DFT results

PdSn4 [Ccce, No. 68], (001) surface, thickness t = 6.4 Å | DFT-PBEsol | mean nearest-neighbour (NN) spacing 2.638 Å | vertical distance between the film's topmost and bottommost nuclei 4.923 Å | shortest interatomic distance 2.614 Å
Pb2Sn2S3Se [R3m, No. 160], P_S center (next to 6 Sn), on 1 of 12 sublattice sites | DFT (r2SCAN) | substitution energy 1.22 eV
wurtzite gallium phosphide [P63mc, No. 186], (11-20) surface, thickness t = 7.7 Å | DFT-PBEsol | electron affinity 3.88 eV [experiment: GaP (F-43m): electron affinity = 4 eV (300 K)]
Ba2Ca5 [C2/m, No. 12] | DFT (LDA) | electronic DOS in a window of about ±0.2 eV centered on the Fermi energy 1.211 states/eV per atom
Ge3Si5 [R3m, No. 160], Sb_Si center (site 4 of 5), on 1 of 20 sublattice sites | DFT-PBE | computed maximum bandgap in the neighbourhood of the Fermi energy 0.229 eV | computed electronic gap between occupied and empty levels 0.000 eV
Y2TaNbO8 [C2, No. 5] | DFT (r2SCAN) | avg. distance from Nb to its 4 NNs 1.890 Å | avg. distance from Ta to its 4 NNs 1.898 Å
HfCoNiSi2 [I-4m2], neutral Ni vacancy, 25-atom cell, from the pure elements | DFT-PBEsol | energy of formation 1.14 eV
Li3N [P6/mmm], Mn substituting for Li (2-fold site), under +1% of biaxial strain in the (0001) plane, 1 in 24 | DFT-PBEsol | computed maximum bandgap in the neighbourhood of the Fermi energy 0.285 eV | computed electronic gap between occupied and empty levels 0.285 eV [experiment: undoped Li3N (P6/mmm): band gap = 2.2 eV (300 K)]
NbWSe2Te2 [P-6m2, No. 187], Nb_W (q = 0) center, 24-atom cell, chemical potentials of the pure elements | DFT (LDA) (remark: doubtful: it includes the strain energy of another functional's geometry) | energy of formation -1.49 eV
Ti3MoN2 [Imm2, No. 44] | PET-OMat-S (machine-learned potential) | volume per atom 12.5 Å³ per atom
α-quartz silica [P3121, No. 152] | DFT-PBE | a-axis length 5.021 Å | c-axis lattice parameter 5.510 Å [experiment: a = 4.913, c = 5.405 Å (alpha-quartz, powder XRD)]
BiSbTe3 [Cm, No. 8], nanosheet, 1 monolayer | PBE+D3(BJ) | enthalpy of formation -0.09 eV/atom
TaMo [Cmmm, No. 65] | DFT-PBE | a-axis length 3.237 Å | lattice parameter b 4.658 Å | c-axis lattice parameter 4.481 Å | density 13.61 g/cc | mean nearest-neighbour (NN) spacing 2.764 Å | shortest interatomic distance 2.764 Å
Li4PdCdIn2 [R3m, No. 160], v_Cd (q = 0) center, 32 atoms per supercell | DFT-PBEsol | electronic DOS in a window of about ±0.4 eV centered on the Fermi energy 0.349 states/eV per atom
CuZn [R-3m, No. 166], (11-20) surface, thickness t = 7.9 Å | DFT (r2SCAN) | work function 4.14 eV
B3 zinc oxide | DFT-PBE | G_Hill 40.71 GPa | Young's modulus E in the Hill approximation 110.6 GPa | elastic stiffness coefficient c11 156.4 GPa | elastic stiffness coefficient c12 116.2 GPa | elastic stiffness coefficient c44 65.02 GPa | Hill-averaged Poisson ratio 0.358 [experiment: ZnO (P63mc): shear modulus = 44.2 GPa; ZnO (hexagonal, P63mc): Poisson's ratio = 0.358 (polycrystal, 293 K); ZnO (wurtzite, P63mc): Young's modulus = 124 GPa]
AuMn [Pm-3m, No. 221], v_Au (q = 0) center, 32-atom cell, Mn-rich growth conditions | DFT (r2SCAN) (remark: doubtful: it includes the strain energy of another functional's geometry) | energy of formation 0.31 eV
Li3Al2GaO6 [C2/m, No. 12] | DFT-PBEsol | volume per atom 8.3 Å³ per atom
Co2GeS2Se [P21, No. 4], (001) surface, thickness t = 11.1 Å | DFT-PBEsol | ionization potential 5.13 eV
tantalum monoboride [Fm-3m, No. 225] | DFT-PBE | volume per atom 12.2 Å³ per atom [experiment: TaB (Cmcm): volume = 11.21 Å³/atom (diffraction)]
GaAl2 [C2/m, No. 12], v_Ga (q = 0) center, 36 atoms per supercell | DFT-PBEsol | average outward displacement of the defect's nearest neighbors -0.072 Å | maximum host-atom displacement 0.103 Å
Ti2S3Se [P3m1, No. 156], v_Ti (q = 0) center (next to 6 S), 24-atom cell, chemical potentials of the pure elements | PBE+D3(BJ) | energy of formation 5.59 eV
TiSn2SSe5 [P3m1, No. 156], Sb_Se center (site 5 of 5), on 1 of 20 sublattice sites | WC (remark: doubtful: it includes the strain energy of another functional's geometry) | substitution energy 1.31 eV
MgCdSi2As4 [I-4] | SevenNet-0 (machine-learned potential) | G_Hill 19.74 GPa | Young's modulus E in the Hill approximation 53.31 GPa | highest Γ-point phonon frequency of the simulation cell 350.3 1/cm | ΔH_mix relative to CdSiAs2 (I-42d) and MgSiAs2 (I-42d) -4.764 meV per atom | Hill-averaged Poisson ratio 0.350 | longitudinal wave velocity of the polycrystalline aggregate 4.537 km/s